Ag2Al2STe3 (C2) was studied in TASK, where its average electron effective mass equals 0.22 m_0.
Within DFT (PBEsol), tetragonal Zr₄CoPd (P4/mmm, no. 123) (remark: without LO-TO splitting) is found to have an ω_max(Γ) of 224 cm-1.
tetragonal SnGe₄C (I4̄m2, no. 119) was studied in DFT (PBEsol) (remark: without LO-TO splitting), where its ω_max(Γ) equals 464 cm-1.
Within HSE06 hybrid DFT, tetragonal La₂YGe (P4/mmm, no. 123) is found to have a Debye temperature derived from elastic moduli of 233.0 K.
Within r2SCAN meta-GGA, orthorhombic BaCaAuAg (Amm2, no. 38) is found to have a ρ(300 K) of 26.9 μΩ·cm.
hexagonal TiAs (P6₃/mmc, no. 194) (ε_[112̄0] = +4.5%, uniaxial) was studied in HSE06 hybrid DFT, where its average volume per atom equals 17.2 Å³ per atom.
SnHfO3 (R3m) (-3% biaxial strain in the (0001) plane) was studied in DFT (PBEsol), where its εs equals 27.0.
Within r2SCAN meta-GGA, rhombohedral ordered In₁.₅Ga₀.₅O₃ (R3, no. 146) is found to have a theoretical Eg^dir of 2.142 eV.
Ge5Si3 (R3m) (+2.4% uniaxial strain along [11-20]) was studied in HSEsol, where its theoretical Eg^dir equals 1.050 eV, its elastic strain energy equals 5.845 meV per atom and its uniaxial stress σ (positive in tension) equals 3.614 GPa.
Within MACE-MPA-0 (machine-learned potential), tetragonal Ir₃Zn (P4/mmm, no. 123) is found to have a formation energy from the elements of -0.05 eV atom⁻¹.
orthorhombic Sn₂F₃Cl (Cmcm, no. 63) was studied in PET-MAD-S 1.6 (machine-learned potential), where its average volume per atom equals 20.9 Å³ per atom. Measurements on Sn2F3Cl (P212121) find a volume of 20.39 Å³/atom (diffraction).
hexagonal Mg₂CoSn (P6₃/mmc, no. 194) was studied in BLYP, where its DOS within ~0.2 eV of EF equals 0.559 states/eV per atom.
Within MACE-MPA-0 (machine-learned potential), tetragonal AgCuMgSnTe₄ (I4̄, no. 82) (ε_[001] = +1%, uniaxial) is found to have a lowest optical phonon frequency at Γ (imaginary shown as negative) of 38.76 cm-1.
rhombohedral ZnIn₂O₄ (R3m, no. 160) was studied in SevenNet-l3i5+D3(BJ) (machine-learned potential), where its formation energy from the elements equals -1.52 eV atom⁻¹.
Within PBEsol+DMFT, chi-WCo₃ (-2% biaxial strain parallel to (0001)) is found to have a theoretical band gap of 0.00 eV.
Within DFT (PBEsol), rhombohedral PbBi₂HfO₆ (R3, no. 146) is found to have a Debye temperature derived from elastic moduli of 157.9 K.
Within optB86b-vdW, trigonal Ba₂Au (P3̄m1, no. 164) (remark: without LO-TO splitting) is found to have an ω_max(Γ) of 89 cm-1.
tetragonal TiMnPt₂ (I4/mmm, no. 139) was studied in DFT (PBEsol), where its magnetic moment equals 0.81 Bohr magnetons per atom.
Within r2SCAN meta-GGA, monoclinic Ba₂AlIn₃Se₄Te₄ (Pm, no. 6) is found to have a one-third of the trace of the high-frequency dielectric tensor of 6.080 and a zero-frequency electronic refractive index (directional average) of 2.466.
trigonal Li₂GeF₆ (P3̄1m, no. 162) (lattice parameters set to Li₂PbF₆ values) was studied in HSE06 hybrid DFT, where its theoretical band gap equals 8.24 eV.
Within r2SCAN+D3(BJ), Ti3S5Se (R3) is found to have a theoretical density of 3.612 g/cm^3, an average nearest-neighbor distance ⟨dNN⟩ of 2.425 angstrom, a unit-cell parameter a of 5.931 angstrom, a unit-cell edge length c of 17.33 angstrom and a ⟨dNN⟩ (Ti site, 6-fold coordination) of 2.437 angstrom.
monoclinic NaScAs₂O₇ (C2, no. 5) was studied in mBEEF, where its formation energy from the elements equals -2.21 eV atom⁻¹.
Within r2SCAN+rVV10, perovskite SrFeO₃ (-3% biaxial strain parallel to (110)) is found to have a magnetic moment of 0.73 Bohr magnetons per atom. Measurements on unstrained SrFeO3 (Pm-3m) find a saturation moment per atom of 0.7 μB (in a saturating field, 4 K, pulsed-field magnetization along [111]).
Within r2SCAN meta-GGA, rhombohedral ordered Ga₀.₅Al₀.₅N (R3̄m, no. 166) (ε_[112̄0] = +2.4%, uniaxial) (remark: without LO-TO splitting) is found to have an ω_max(Γ) of 706 cm-1.
Co2NiCdN (P4/mmm) was studied in DFT (PBEsol), where its DOS within ~0.2 eV of EF equals 1.009 states/eV per atom, its spin polarization ratio near the Fermi energy equals -36.90 %, its G_VRH equals 87.95 GPa, its Hill-averaged Young's modulus equals 231.0 GPa, its c11 equals 336.6 GPa and its c12 equals 118.1 GPa.
hexagonal HfCoP (P6̄m2, no. 187) was studied in LDA (VWN), where its DOS within ~0.2 eV of EF equals 0.571 states/eV per atom and its average Fermi velocity equals 3.855 10⁵ m/s.
Within DFT (PBEsol), Rh3Pt3Au2Zn4 (I4/mmm) is found to have a lowest optical phonon frequency at Γ (imaginary shown as negative) of 73.14 cm-1.
Within r2SCAN+rVV10, tetragonal Pb₄Bi₂O (I4/mmm, no. 139) (lattice parameters set to Ca₄Bi₂O values) is found to have a theoretical band gap of 0.00 eV.
Within DFT (PBEsol), cubic MgNbCu₄ (F4̄3m, no. 216) is found to have an average volume per atom of 13.5 Å³ per atom.
orthorhombic ordered Ge₀.₅Si₂.₅C (Pmm2, no. 25) was studied in DFT (PBEsol) (remark: without LO-TO splitting), where its ω_max(Γ) equals 647 cm-1.
Within HSE06 hybrid DFT, monoclinic Li₂Ga₂S₃Se (C2, no. 5) is found to have a ⟨dNN⟩ (Li site, 4-fold coordination) of 2.460 angstrom.
Within DFT (PBEsol), hexagonal MgIn₂ (P6̄2m, no. 189) is found to have a formation energy from the elements of -0.05 eV atom⁻¹.